Computed values

Formula; Symmetry; Case; Theory; Remark; Result; experiment
Sc4PbTe3; Pm-3m, cubic; -; LDA; -; density of states within about 0.2 eV of the Fermi level 0.475 states/eV per atom; -
TiMnCoPt; Pmmm, orthorhombic; -; r2SCAN; doubtful: it relaxed to a cell whose proportions differ from the given one's by over 8%; "density of states within about 0.2 eV of the Fermi level 0.527 states/eV per atom; mean Fermi velocity 3.726 10⁵ m/s; spin polarisation near the Fermi level -59.47 %; shear modulus (Hill average) 66.26 GPa; Young's modulus (Hill average) 174.8 GPa; largest spin moment on one atom 3.611 μB"; -
In3Ga2AsSb4; R3m, rhombohedral; -0.5% isotropic strain within the (0001) plane; r2SCAN; -; "density of states within about 0.2 eV of the Fermi level 0.025 states/eV per atom; energy relative to the unstrained cell 0.554 meV/atom; mean in-plane stress, positive in tension -0.535 GPa"; -
InGaAl2Sb4; P222, orthorhombic; [010], [100] shear strain component = +3.38%; r2SCAN+D3(BJ); -; density of states within about 0.2 eV of the Fermi level 0.346 states/eV per atom; -
Sc4TiCd5; P4/mmm; -0.5% biaxial strain in the (110) plane; HISS; -; "density of states within about 0.2 eV of the Fermi level 0.463 states/eV per atom; spin polarisation near the Fermi level -5.56 %; largest spin moment on one atom 1.240 μB"; -
NiCo6Ag; P4/mmm, tetragonal; under an applied pressure of 3 GPa; optPBE-vdW; -; "density of states within about 0.2 eV of the Fermi level 1.214 states/eV per atom; spin polarisation near the Fermi level -76.25 %; largest spin moment on one atom 1.685 μB"; -
MgSn2Sb2; R-3m, rhombohedral; -; PBEsol; -; "density of states within about 0.2 eV of the Fermi level 0.279 states/eV per atom; shear modulus (Hill average) 24.28 GPa; Young's modulus (Hill average) 62.10 GPa; elastic constant C11 86.38 GPa; elastic constant C12 30.03 GPa; elastic constant C13 33.67 GPa"; -
CoPd; R-3m, rhombohedral; under an applied pressure of 10 GPa; PBEsol; -; "density of states within about 0.2 eV of the Fermi level 1.023 states/eV per atom; mean Fermi velocity 3.723 10⁵ m/s; spin polarisation near the Fermi level -72.69 %; largest spin moment on one atom 1.823 μB"; Co0.5Pd0.5 (alloy, Fm-3m) at ambient pressure: ordered moment 1.97 μB (for Co, magnetic diffuse neutron scattering)
YNiCu; Pmma, orthorhombic; +2% isotropic strain within the (100) plane; PBEsol; -; "density of states within about 0.2 eV of the Fermi level 0.621 states/eV per atom; energy relative to the unstrained cell 3.048 meV/atom; mean in-plane stress, positive in tension 1.637 GPa"; -
Cu2In3Bi2; C2/m, monoclinic; at the lattice parameters of Cu2In3Sn2; HSE06; -; density of states within about 0.2 eV of the Fermi level 0.322 states/eV per atom; -
MoReS4; P-6m2, hexagonal; under an applied pressure of 1.5 GPa; r2SCAN+rVV10; -; "density of states within about 0.2 eV of the Fermi level 0.424 states/eV per atom; spin polarisation near the Fermi level 52.00 %; largest spin moment on one atom 0.723 μB"; -
SnReMoS6; P3m1, trigonal; -; r2SCAN+rVV10; -; "density of states within about 0.2 eV of the Fermi level 0.389 states/eV per atom; spin polarisation near the Fermi level 51.01 %; largest spin moment on one atom 0.780 μB"; -
VNiGe; P-6m2, hexagonal; [0001], [1-100] shear strain component = +4.5%; MS1; -; "density of states within about 0.2 eV of the Fermi level 0.991 states/eV per atom; mean Fermi velocity 1.954 10⁵ m/s"; -
CsRbIrCl4Br2; I-4m2, tetragonal; +3.6% isotropic strain within the (001) plane; GAM; doubtful: the average over energy may be far from the value at the Fermi level itself, and can even change the other way; density of states within about 0.2 eV of the Fermi level 0.735 states/eV per atom; -
MnCoPtAl; F-43m; -0.5% biaxial strain in the (110) plane; PBEsol; -; "density of states within about 0.2 eV of the Fermi level 0.237 states/eV per atom; mean Fermi velocity 6.845 10⁵ m/s; spin polarisation near the Fermi level 80.46 %; largest spin moment on one atom 3.353 μB; magnetocrystalline anisotropy (positive for an easy axis) 0.028 meV/atom; magnetocrystalline anisotropy per volume (positive for an easy axis) 0.353 MJ/m³"; -
MnPd2In; I4/mmm; -; v2-sregTM; -; "density of states within about 0.2 eV of the Fermi level 0.375 states/eV per atom; mean Fermi velocity 5.597 10⁵ m/s; spin polarisation near the Fermi level -16.84 %; largest spin moment on one atom 3.840 μB"; MnPd2In (Fm-3m): ordered moment 4.3 μB (powder, for Mn, neutron diffraction)
hexagonal Sb2Te; P-3m1, trigonal; uniaxial [11-20] strain of +1.5%; rVV10; -; "density of states within about 0.2 eV of the Fermi level 0.062 states/eV per atom; energy relative to the unstrained cell 1.103 meV/atom; uniaxial stress, positive in tension 0.699 GPa"; -
BaCuPb2; Cmcm, orthorhombic; -; GAM; -; density of states within about 0.2 eV of the Fermi level 0.591 states/eV per atom; -
Fe6GaGe; P-6m2, hexagonal; -; N12; -; "density of states within about 0.2 eV of the Fermi level 0.699 states/eV per atom; spin polarisation near the Fermi level -15.83 %; largest spin moment on one atom 2.082 μB"; -
Nb3Ru4In; R-3m, rhombohedral; +1.5% biaxial (0001) strain at constant perpendicular cell length; HSE06; -; "density of states within about 0.2 eV of the Fermi level 0.743 states/eV per atom; energy relative to the unstrained cell 12.23 meV/atom; mean in-plane stress, positive in tension 7.748 GPa"; -
LaPdAuSn2; P4/nmm, tetragonal; uniaxial [110] strain of +1.5%; optB86b-vdW; -; density of states within about 0.2 eV of the Fermi level 0.431 states/eV per atom; -
HfCu2Zn; P4/mmm, tetragonal; -; BEEF-vdW; -; "density of states within about 0.2 eV of the Fermi level 0.719 states/eV per atom; mean Fermi velocity 4.477 10⁵ m/s"; -
Mg3Ni2PdGa3; P-6; +2% uniaxial strain along [11-20], other dimensions held; optPBE-vdW; doubtful: it relaxed to a cell whose proportions differ from the given one's by over 8%; "density of states within about 0.2 eV of the Fermi level 0.466 states/eV per atom; energy relative to the unstrained cell 2.232 meV/atom; uniaxial stress, positive in tension 2.311 GPa"; -
NbTiMoSe6; P3m1, trigonal; -; r2SCAN+rVV10; -; "density of states within about 0.2 eV of the Fermi level 0.313 states/eV per atom; spin polarisation near the Fermi level -26.89 %"; -
MnFeHfSn2; I-4m2, tetragonal; -; r2SCAN; -; "density of states within about 0.2 eV of the Fermi level 0.406 states/eV per atom; spin polarisation near the Fermi level -15.97 %; shear modulus (Hill average) 26.13 GPa; Young's modulus (Hill average) 72.21 GPa; elastic constant C11 115.8 GPa; elastic constant C12 108.4 GPa"; -
Ni3Cu2Co2; C2/m; -; PBEsol+SOC; -; "density of states within about 0.2 eV of the Fermi level 1.045 states/eV per atom; largest spin moment on one atom 1.624 μB; largest orbital moment on one atom, in size 0.073 μB"; -
LaPtGa2; Cmmm; -4.5% biaxial strain in the (010) plane; PBEsol; -; "density of states within about 0.2 eV of the Fermi level 0.585 states/eV per atom; mean in-plane stress, positive in tension -8.727 GPa"; -
Mg2NiGaO6; R3; -; SCAN; -; "density of states within about 0.2 eV of the Fermi level 0.510 states/eV per atom; spin polarisation near the Fermi level -98.50 %; largest spin moment on one atom 0.200 μB"; -
GdNiO2; P4/mmm, tetragonal; under an applied pressure of 8 GPa; HSE06; -; "density of states within about 0.2 eV of the Fermi level 0.076 states/eV per atom; spin polarisation near the Fermi level 78.23 %; largest spin moment on one atom 6.977 μB"; -
Ta3W; Immm, orthorhombic; -; rev-vdW-DF2; -; "density of states within about 0.2 eV of the Fermi level 0.950 states/eV per atom; mean Fermi velocity 4.969 10⁵ m/s"; -
hcp Ru; P63/mmc; +0.8% biaxial strain in the (0001) plane; LDA; -; "density of states within about 0.2 eV of the Fermi level 0.760 states/eV per atom; mean Fermi velocity 7.121 10⁵ m/s; energy relative to the unstrained cell 3.784 meV/atom; mean in-plane stress, positive in tension 5.707 GPa"; -
Hf2Zr2N3; R3m, rhombohedral; -; WC; -; density of states within about 0.2 eV of the Fermi level 0.641 states/eV per atom; -